DFT results

We ran PET-OMat-S (machine-learned potential) on LaVGeN in P4/nmm and found that its volume is 17 Å³ per atom.
When boron monoselenide in #166 (pressure: 1 GPa) is calculated with HSE06+D3, the volume is 16 Å³ per atom.
When Pb3SeTe2 in P-3m1 is calculated with PET-MAD-S 1.6 (machine-learned potential), the volume is 33 Å³ per atom.
When C14H12CoN2O10 in P-1 (at 2 GPa) is calculated with r2SCAN+rVV10, the volume is 8 Å³ per atom. As measured, C14H12CoN2O10 (P-1) at ambient pressure has a volume of 9.77 Å³/atom (293 K, diffraction).